First-principles data

With GGA-PBE, we obtain for Al3PAs2 (I-4m2) an average volume per atom of 22.6 A^3/atom.

Calculations on YSn3 (Pm-3m) with DFT-LDA yield an isotropic aggregate V_P of 3.647 km s⁻¹, a polycrystalline shear wave velocity of 1.736 km s⁻¹ and a Debye temperature derived from elastic moduli of 200.5 K. Experimentally, it has a Debye temperature of 210 K (calorimetric).

With Tersoff (force field), we obtain for SiGe (Pmma) an average volume per atom of 21.3 A^3/atom.

Calculations on Ge7Si3 (R3m) (+0.8% biaxial strain in the (10-10) plane) with PET-OMat-S (machine-learned potential) yield an average volume per atom of 23.0 A^3/atom.

With DFT-LDA, we obtain for Bi2RuAlO6 (Fm-3m) (at 6 GPa) (remark: doubtful) a maximum local spin moment of 0.001 Bohr magnetons.

With GGA-PBEsol, we obtain for AlPt2 (I4/mmm) (remark: doubtful) a mean carrier speed at the Fermi energy of 8.118 10⁵ m/s.

With GGA-PBE, we obtain for Mg3Au3GaSb (R3m) (on the lattice of Ag3Au3GaSb) a mean nearest-neighbour (NN) spacing of 2.810 Å and an avg. 1NN shell distance (Mg site) of 3.054 Å.

Calculations on Ba2ZrSnO6 (P4/mmm) (+1.2% biaxial strain in the (110) plane) with HSE06@PBE yield a computed electronic band gap of 4.99 eV. When unstrained BaZr0.5Sn0.5O3 (alloy, Pm-3m) is measured, the band gap is 4.2 eV (UV-vis diffuse reflectance at room temperature).

With GGA-PBEsol, we obtain for BaPdNiAs2 (I-4m2) an average volume per atom of 20.5 A^3/atom.

With AM05, we obtain for GeSi5 (Pmma) a directionally averaged hole effective mass (harmonic mean) of 0.199 m_e.

With r²SCAN, we obtain for InI (Cmcm) an average volume per atom of 37.8 A^3/atom. As measured, InI (Cmcm) has a volume of 37.35 Å³/atom (diffraction).

Calculations on HfMoSe4 (P-6m2) (at 6 GPa) with LDA (VWN) yield a density of states at the Fermi level of 0.244 states/eV per atom.

Calculations on ScGaO3 (P6_3/mmc) (-1% biaxial strain in the (0001) plane) with GGA-PBEsol yield an ε_⊥ (normal to the (0001) plane) of 1.019 %.

Calculations on Ruddlesden-Popper Sr3Mo2O7 (I4/mmm) (-2% biaxial strain in the (001) plane) with RPBE yield a D(E) averaged from about 0.4 eV below to about 0.4 eV above E_F of 0.388 states/eV per atom and a mean in-plane stress σ_∥ (positive = tensile) of -5.880 GPa.

Calculations on Li2InCd (Fm-3m) (at 2 GPa) with GGA-PBEsol yield an average volume per atom of 17.0 A^3/atom.

Calculations on antifluorite K2O with AM05 yield a computed direct band gap of 2.565 eV.

With MACE-MPA-0 (machine-learned potential), we obtain for Li2MnCoAs2 (P-4m2) (-2.4% biaxial strain in the (001) plane) an average volume per atom of 14.6 A^3/atom.

With MACE-MPA-0 (machine-learned potential), we obtain for Ti2Ta2Ru5Al (Amm2) (+2% uniaxial strain along [001]) an average volume per atom of 15.0 A^3/atom.

With GGA-PBE, we obtain for Ba2Sr2MoRuO8 (Amm2) (+2% biaxial strain in the (001) plane) (remark: doubtful) a directionally averaged hole effective mass (harmonic mean) of 2.122 m_e.

Calculations on a free-standing 2D crystal of ZrMo2O8 with HSEsol yield an electron affinity (EA) of 5.31 eV.

With r2SCAN+rVV10, we obtain for HfPdS4 (P2/m) a computed electronic band gap of 0.37 eV.

Calculations on Nb3Fe2Ga6 (Pmmn) with GGA-PBE yield a maximum local spin moment of 2.060 Bohr magnetons.

With MACE-MPA-0 (machine-learned potential), we obtain for Si3GeSn2 (Cm) (-0.75% uniaxial strain along [001]) an average volume per atom of 25.3 A^3/atom.

With HSEsol, we obtain for Hf2S3Se (P3m1) a computed electronic band gap of 1.14 eV.

With SevenNet-0+D3(BJ) (machine-learned potential), we obtain for Ba3HfSn2O9 (P4/mmm) (remark: without LO-TO splitting) a highest optical phonon frequency at Γ of 698 cm⁻¹.

Calculations on MgSiN2 (R3m) (+3% biaxial strain in the (0001) plane, other dimensions held) with PET-OMat-S+D3(BJ) (machine-learned potential) yield a lowest zone-center optical phonon frequency (negative if imaginary) of 224.6 cm⁻¹.

With GGA-PBE, we obtain for FePtPdNi (Pmmm) an average volume per atom of 13.7 A^3/atom.

With PET-OMat-S (machine-learned potential), we obtain for CdZn4Se5 (I-4m2) (-0.8% uniaxial strain along [110]) an elastic strain energy of 0.188 meV/atom and a uniaxial tensile stress (negative in compression) of -0.317 GPa.

With GGA-PBEsol, we obtain for CaHgBiF (P4/nmm) (remark: doubtful: the cell is unstable against strain in DFT) a C11 of 49.15 GPa, a C12 of 52.07 GPa, a C13 of 32.65 GPa, a C33 of 44.46 GPa and a C44 of -48.52 GPa.

Calculations on YAlO3 (R-3c) (+1.5% biaxial strain in the (0001) plane) with TASK yield a computed direct band gap of 6.384 eV.

Calculations on Ag2Se (Fm-3m) with PBEsol0 (remark: doubtful: the run may have ended in a false, metastable or unconverged electronic or spin state) yield a computed direct band gap of 0.521 eV. Measurements on Ag2Se (P212121) find a band gap of 0.07 eV (approximate).

Calculations on a sheet of GeYSbTe4 with DFT-LDA (remark: doubtful) yield a VBM depth below vacuum of 6.25 eV.